With GAM, we obtain for Ga$_{2}$PN (space group Pmc2$_{1}$) a bulk modulus of 104 GPa.

Calculations on BaLaNiSbO$_{6}$ (space group Cm) with PBEsol+U yield a net moment of 0.2 μB/atom.

With HSE06, we obtain for Mo3Ru3Ga2 (space group R3m) (+3% biaxial strain in the (0001) plane, other dimensions held) a density of states within about 0.2 eV of the Fermi level of 0.131 states/eV per atom, an energy relative to the unstrained cell of 44.80 meV/atom and a mean in-plane stress, positive in tension of 15.46 GPa.

Calculations on SrTaO$_{3}$ (space group I4/mcm) (ε_[110] = +1.5%, uniaxial) with r2SCAN yield a mean transverse strain of -0.264 %.

Calculations on FePt$_{3}$ (space group I4/mmm) (+0.75% biaxial strain parallel to (001)) with PBEsol yield a lattice constant a of 3.885 Å, a lattice constant c of 7.631 Å, a density of 18.48 g/cm³, a mean distance to the nearest neighbour of 2.723 Å, a shortest distance from Pt to its first shell of neighbours of 2.723 Å and a longest distance from Pt to its first shell of neighbours of 2.747 Å. In experiments on unstrained FePt3 (isoferroplatinum, Pm-3m), the density is 18.42 g/cm³ (calculated from X-ray cell).

With MACE-MPA-0 (machine-learned potential), we obtain for Nb$_{2}$Ta$_{3}$Mo$_{4}$ (space group P$\bar{3}$m1) a shear modulus (Hill average) of 77.11 GPa, a Young's modulus (Hill average) of 210.2 GPa, an elastic constant C11 of 353.0 GPa, an elastic constant C12 of 191.4 GPa, an elastic constant C13 of 222.7 GPa and an elastic constant C33 of 325.0 GPa.

Calculations on FeRhPdGa (space group F-43m) with r2SCAN (remark: doubtful: the cell is unstable against strain in DFT) yield an elastic constant C11 of 163.9 GPa, an elastic constant C12 of 209.5 GPa and an elastic constant C44 of 64.09 GPa.

Calculations on Ca$_{2}$Au$_{2}$Ag$_{3}$ (space group C2/m) with PET-MAD-S 1.6 (machine-learned potential) yield a bulk modulus of 63 GPa.

Calculations on Co2In2SnSb (space group R3m) with LDA yield an energy of formation of 0.0 eV/atom.

With WC, we obtain for Cd$_{3}$SnMgSe$_{5}$ (space group R3m) (remark: doubtful: it includes the strain energy of another functional's geometry) an energy of formation of -0.7 eV/atom.

With LDA, we obtain for 1T-VTe$_{2}$ a net moment of 0.0 μB/atom.

With PET-OMat-S (machine-learned potential), we obtain for LiMnC$_{2}$O$_{6}$ (space group R$\bar{3}$) a volume of 10 Å³/atom.

Calculations on CsAlTe$_{2}$ (space group C2/c) with HSE06 yield a volume of 43 Å³/atom.

With MEAM (force field), we obtain for MnFe$_{5}$Ni$_{2}$ (space group P4/mmm) a volume of 12 Å³/atom.

Calculations on SrCaNI (space group P63mc) with PBEsol yield an energy of formation of -1.3 eV/atom.

With vdW-DF-C09, we obtain for Zn$_{2}$HgN$_{6}$F$_{6}$ (space group C2/m) a volume of 14 Å³/atom.

Calculations on RbGeCl$_{3}$ (space group R$\bar{3}$) with GW (G₀W₀@r²SCAN) yield a theoretical band gap of 6.9 eV. As measured, RbGeCl3 (P21/m) has an optical gap of 3.9 eV (powder, UV-visible absorption edge).

Calculations on MgGeSbAs (space group C2) with r2SCAN yield a lattice constant a of 8.745 Å, a lattice constant b of 11.66 Å, a lattice constant c of 6.115 Å, a density of 4.376 g/cm³ and a mean distance to the nearest neighbour of 2.555 Å.

Calculations on Al5P2As3 (space group I-4m2) (at 4 GPa) with HSE06 yield a theoretical band gap of 2.1 eV.

Calculations on SiSTe (space group P2/m) with r²SCAN+rVV10 yield a mean distance from the Si site to its first shell of neighbours of 2.366 Å.

Calculations on MnCoCd$_{2}$ (space group P4/mmm) with PET-OMat-S (machine-learned potential) yield an elastic constant C44 of 52.14 GPa and a Poisson's ratio (Hill average) of 0.362.

With LDA, we obtain for wurtzite CdO (space group P6$_{3}$mc) (ε_[11$\bar{2}$0] = -2%, uniaxial) an energy relative to the unstrained cell of 0.845 meV/atom and a uniaxial stress, positive in tension of -0.880 GPa.

Calculations on UAs (space group P63/mmc) (started as NiAs type) with r2SCAN (remark: doubtful: the cell isn't fully relaxed; without LO-TO splitting) yield a top optical phonon of 173 cm-1.

With TM, we obtain for Os$_{4}$Au$_{5}$ (space group I4/mmm) an energy of formation of 0.5 eV/atom.